GeSc(010) [Cmcm], film 10.0 angstroms in thickness by PBEsol → specific surface energy 1.15 J/m^2
rock-salt BiLu(001) [Fm-3m], film 15.5 angstroms in thickness by PBE → WF 3.98 eV
SSeW [P-3m1], two-dimensional (2D) nanosheet, 4 ML by HSE06@PBE → electron affinity 4.64 eV
S5Se3Sn4 [P1], neutral vacancy on the sulfur sublattice (site 5 of 5), 24 atoms per supercell by HSE06@PBE → calculated max. energy gap near EF 0.997 eV, calculated occupied-unoccupied gap 0.997 eV; vs measured: undoped SnS1.25Se0.75 (alloy, P-3m1): optical gap 1.71 eV (300 K, piezoreflectance)
CGe3Si2 [P3m1], neutral oxygen interstitial defect, 24-site supercell, all Δμ = 0 relative to the elemental phases by PBEsol → formation energy E_f -3.43 eV
NNbTa(100) [P4/nmm], film 6.2 angstroms in thickness by PBEsol → calculated band gap 0.00 eV
AlGaP2 [P3m1], gallium-site silicon, 1 out of 9 by PBE (remark: doubtful) → total spin magnetic moment of the cell 0.185 μB, largest single-site spin moment (m_max) 0.007 μB
Hf4S7Se, two-dimensional (2D) nanosheet by HSEsol → IP 6.76 eV
Cu3AsSe4 [I-42m], Ge substituting for As, 1 in 4 by PBE → D(E) averaged from about 0.4 eV below to about 0.4 eV above EF 0.371 states/eV per atom
Si2TaTi [Immm], silicon-site aluminum, +1% biaxial strain in the (010) plane (indexed on the ordered cell), 1 in 16 by PBEsol (remark: doubtful: it includes the strain energy of another functional's geometry) → substitution energy 0.37 eV
BaO6SrTi2 [R3m] by PBE → static dielectric constant 55.8; vs measured: Ba0.5Sr0.5TiO3 (alloy, cubic, Pm-3m): static permittivity 1182 (ceramic, 298 K, at 1 kHz, submicron grains)
Au2BiSbTe4 [P1], neutral F interstitial, 32-atom cell, from the pure elements by PBE → formation energy E_f -2.21 eV
AlHf, film, in (11-20) orientation,, ~8 Å thick, outermost Al replaced by Mn by r²SCAN → spin polarisation in the vicinity of the Fermi level -11.89 %, largest single-site spin moment (m_max) 3.558 μB
As2S3Y4 [P-6m2] by r²SCAN → average volume per atom 25.6 Å³ per atom
HfSSe [P3m1], sheet, 4 layers by PBE+D3(BJ) → cleaving energy 0.44 J/m^2
M'-O4TaY [P2/c], yttrium-site hafnium, 1 out of 4 by PBEsol (remark: doubtful) → substitution energy 2.09 eV